Computed values

Formula, Space group, Case, expt., Method, Remark, Result
cubic BAs, -, -, -, "the study of doping limits (r²SCAN, against HSE06's band edges)", -, p-type doping limit above the valence-band top -0.98 eV; n-type doping limit below the conduction-band bottom -0.20 eV
Hf7CeO16, "P-42m, No. 111", temperature: 300, -, DFT (r2SCAN), -, lattice thermal conductivity in its best direction at 300 K by the Boltzmann equation in r2SCAN 9.03 W/(m K); mean lattice thermal conductivity with one isotope of each element at 300 K by the Boltzmann equation in r2SCAN 7.52 W/(m K); share of the heat-carrying phonons' scattering that is by four-phonon collisions at 300 K by the Boltzmann equation in r2SCAN 9.2 %; free path beyond which half of the heat is carried at 300 K by the Boltzmann equation in r2SCAN 31.5 nm; lattice thermal conductivity along a at 300 K by the Boltzmann equation in r2SCAN 9.03 W/(m K); lattice thermal conductivity along b at 300 K by the Boltzmann equation in r2SCAN 9.03 W/(m K)
TaTi2FeO8, "Cmmm, No. 65", -, -, derived from displacements and Berry phases for the dielectric response (r²SCAN+U), -, lowest polar vibration 88 cm⁻¹
cinnabar-type HgSe, -, temperature: 300, HgSe (F-43m): thermal conductivity = 1 W/(m K) (300 K), Boltzmann equation in r²SCAN+rVV10, -, "mean lattice thermal conductivity at 300 K by the Boltzmann equation in r2SCAN 0.67 W/(m K); lattice thermal conductivity in its worst direction at 300 K by the Boltzmann equation in r2SCAN 0.59 W/(m K); ratio of the best direction's lattice thermal conductivity to the worst's at 300 K by the Boltzmann equation in r2SCAN 1.40; mean width of the phonons, as a share of their frequency, at 300 K by the Boltzmann equation in r2SCAN 4.13 %; share of the lattice thermal conductivity that is tunnelling between modes at 300 K by the Boltzmann equation in r2SCAN 14.08 %"
HfSn2S4, Pnma, carriers: electrons, -, hybrid DFT (HSE06), -, "least vertical distance from the electrons' band to the next, near its edge, in HSE06, up to 5 eV 0.00 eV"
Sc4O5F2(112) surface, "I4cm, No. 108", -, -, DFT (r2SCAN), perhaps lowered by a distortion, surface energy 1.30 J/m2
ilmenite-type NiMnO3, R-3, temperature: 300, -, r²SCAN+U, -, share of the heat-carrying phonons' scattering that is by four-phonon collisions at 300 K by the Boltzmann equation in r2SCAN+U 3.0 %; free path beyond which half of the heat is carried at 300 K by the Boltzmann equation in r2SCAN+U 97.1 nm
AgBiC2O6, "R3m, No. 160", -, -, rev-vdW-DF2, -, net magnetic moment 0.00 μB/atom
W2TaB(113) surface, "Cmcm, No. 63", -, -, DFT (r2SCAN), -, work function 4.44 eV
GaIn2SiS3, "P-3m1, No. 164", -, -, DFT (r2SCAN), -, calculated Kane energy of the transition across the least direct gap 1.93 eV
GaSe, "I4/mcm, No. 140", -, "GaSe (layered hexagonal, P-6m2): band gap = 2.12 eV (77 K); GaSe (phase not stated): smallest direct gap = 2.13 eV (single crystal, 10 K, direct, at zone centre, n=1 exciton energy plus binding energy, excitonic reflection spectrum), density = 5.03 g/cm³ (298 K)", HSE06+D3, -, calculated least direct gap 0.50 eV; calculated band gap with spin-orbit coupling 0.50 eV; density 5.28 g/cm³; energy above competing phases 141 meV/atom
HgAs2, "Pna21, No. 33", "temperature: 600, bands: hse06, carriers: electrons, doping: 19", -, phonons at Γ and the response to a field (r²SCAN), -, "static permittivity, as AMSET was given it 20.7; polar phonon's effective energy 9 meV"
Au2SbAsTe2, "Cc, No. 9", temperature: 300, -, r²SCAN+rVV10, -, lattice thermal conductivity along c at 300 K by the Boltzmann equation in r2SCAN 2.96 W/(m K)
LiHgGaTe3, C2221, -, -, DD-r²SCANH with spin-orbit coupling, -, excess of the least direct gap over the band gap by DD-r2SCANH 0.00 eV
MgLiSb, "P4/nmm, No. 129", "temperature: 900, bands: hse06, carriers: holes, doping: 19", -, r²SCAN's bands fitted to HSE06's (with spin-orbit coupling), -, "band gap of the bands used, in HSE06 with spin-orbit coupling 1.08 eV"
Nb2Ti2O9, "Pmmn, No. 59", -, -, DFT (r2SCAN), -, shear modulus 35 GPa; Young's modulus 96 GPa
AlB2, "P6/mmm, No. 191", -, -, "r²SCAN, from the Fermi surface", -, mean plasma frequency 9.17 eV
Bi3SbS6(0001) surface, "R-3m, No. 166", -, -, r²SCAN+rVV10, -, surface energy 0.14 J/m2
FeCaSbO5, "C2/c, No. 15", -, -, "r²SCAN+U, with HSE06's ε∞", -, static dielectric constant 13.1
CdCuAgSiTe4, "I-4, No. 82", -, -, r²SCAN+rVV10, -, volume 29.2 Å³/atom
Mg7Sr4LiON7, "P3m1, No. 156", -, -, DFT (r2SCAN), -, density 3.78 g/cm³; energy above competing phases 47 meV/atom; cohesive energy 3.88 eV/atom
BeZnSn2As4, I-4, -, -, hybrid DFT (HSE06), -, calculated least direct gap 1.15 eV
Nb2AlGdO6, "C2/m, No. 12", -, -, "HSE06, on the structure from r²SCAN, of the electrons alone, at long wavelengths", -, birefringence in HSE06 0.785; refractive index in HSE06 2.519
GaAuO2, "R-3m, No. 166", "temperature: 300, grain: 50", -, DFT (r2SCAN), -, lattice thermal conductivity along c at 300 K by the Boltzmann equation in r2SCAN 28.00 W/(m K); share of the lattice thermal conductivity in r2SCAN at 300 K that is left in grains of 50 nm 46 %
Be4CuSi, "F-43m, No. 216", -, -, DFT (PBEsol), -, volume 9.3 Å³/atom
Cs2MgSn, P63/mmc, -, -, r²SCAN+rVV10, -, shear modulus 9 GPa; Young's modulus 20 GPa
W2ZrN4, "Pbcn, No. 60", "temperature: 300, mass of: N, mass: 31.0", -, "Boltzmann equation in r²SCAN, with N's mass set to 31", -, "mean lattice thermal conductivity at 300 K by the Boltzmann equation in r2SCAN, with one element's mass changed 18.26 W/(m K); lattice thermal conductivity in its best direction at 300 K by the Boltzmann equation in r2SCAN, with one element's mass changed 25.73 W/(m K); lattice thermal conductivity in its worst direction at 300 K by the Boltzmann equation in r2SCAN, with one element's mass changed 7.85 W/(m K); ratio of the best direction's lattice thermal conductivity to the worst's at 300 K by the Boltzmann equation in r2SCAN, with one element's mass changed 3.28; mean lattice thermal conductivity with one isotope of each element at 300 K by the Boltzmann equation in r2SCAN, with one element's mass changed 18.93 W/(m K); mean width of the phonons, as a share of their frequency, at 300 K by the Boltzmann equation in r2SCAN, with one element's mass changed 0.36 %"
GaIn2Mg5, "I4/mcm, No. 140", -, -, DFT (r2SCAN), -, width of the hyperbolic range of photon energy 0.00 eV; chroma C* 1; lightness L* 93; redness a* 0.00; yellowness b* 1; least plasma energy over polarisations 5.46 eV
AuMgSb(110) surface, "I-4c2, No. 120", -, -, r²SCAN+rVV10, -, surface energy 0.69 J/m2
Sc2TeS, "P63/mmc, No. 194", -, -, DFT (r2SCAN), -, volume 21.0 Å³/atom
SeO2, "Ama2, No. 40", -, -, r²SCAN+rVV10, -, net magnetic moment 0.00 μB/atom
TiCr2O5, "C2/c, No. 15", -, -, PBEsol+U, without LO-TO splitting, highest zone-center phonon frequency 729 cm-1